We ran HSE06 hybrid DFT on β-AlNaO2 and found that its calculated band gap is 5.75 eV.
When Sr2SiS4 (space group P2_1) is calculated with DD-r2SCANH with spin-orbit coupling, the calculated band gap is 4.95 eV. As measured, Sr2SiS4 (monoclinic P21/m) has a band gap of 4.35 eV (powder, diffuse reflectance).
We ran r2SCAN+rVV10 on NbNaRb2S4 (space group Fddd) and found that its calculated band gap is 2.74 eV.
When TmTlTe2 (space group R-3m) is calculated with r2SCAN meta-GGA (remark: 4f levels left out), the calculated band gap is 0.93 eV.
We ran HSE06 hybrid DFT on Cd2HgS3 (space group Cmc2_1) and found that its calculated band gap is 1.61 eV.
When ilmenite-type ZnSnO3 (space group R-3) is calculated with TASK, the calculated band gap is 3.10 eV. When ZnSnO3 (R-3) is measured, the band gap is 3.7 eV (powder, optical absorption).
When Gd5S7 (space group C2/m) is calculated with HSE06 hybrid DFT, the calculated band gap is 0.00 eV.
When TlSb (space group P6_3mc) is calculated with HSE06 hybrid DFT, the calculated band gap is 0.00 eV.
We ran r2SCANh on NbCsS5 (space group P2_1/c) and found that its calculated band gap is 2.20 eV.
When In2Ir2Ac (space group P4/nmm) is calculated with r2SCAN+rVV10, the calculated band gap is 0.00 eV.
We ran HSE06 hybrid DFT on CdAg2GeTe4 (space group I-4) and found that its calculated band gap is 0.84 eV.
When CuPd5Mn2 (space group Cmmm) is calculated with r2SCAN meta-GGA, the calculated band gap is 0.00 eV.
We ran r2SCAN meta-GGA on Al6Ca4O12S (space group I-43m) and found that its calculated band gap is 4.25 eV.
When ZnSrB2O5 (space group C2) is calculated with HSE06 hybrid DFT, the calculated band gap is 5.47 eV.
When SrLa2WO7 (space group P21/c) is calculated with HSE06 hybrid DFT, the calculated band gap is 4.64 eV.
We ran r2SCAN meta-GGA on Cu2ScSi2 (space group I4/mmm) and found that its calculated band gap is 0.00 eV.
When GaCdSbTe (space group Pca2_1) is calculated with r2SCAN+rVV10, the calculated band gap is 0.86 eV.
When LaSbS3 (space group P2_1/c) is calculated with DD-RSH-CAM with spin-orbit coupling, the calculated band gap is 2.47 eV.
We ran HSE06 hybrid DFT on Zn6VO16P3 (space group P1) and found that its calculated band gap is 4.87 eV.
When orthorhombic Ti2La2O7 (space group Cmc2_1) is calculated with DD-r2SCANH with spin-orbit coupling, the calculated band gap is 5.00 eV. Measurements on Ti2La2O7 (monoclinic perovskite, P21) find a band gap of 3.8 eV.
When VCu3Se2S2 (space group Cmm2) is calculated with HSE06 hybrid DFT, the calculated band gap is 1.79 eV.
When Mg3Te2Se (space group R-3m) is calculated with HSE06 hybrid DFT, the calculated band gap is 1.85 eV.
We ran HSEsol on Ti3Ca2O8 (space group C2/m) and found that its calculated band gap is 4.47 eV.
We ran HSEsol on CdAsP (space group Pna2_1) and found that its calculated band gap is 1.79 eV.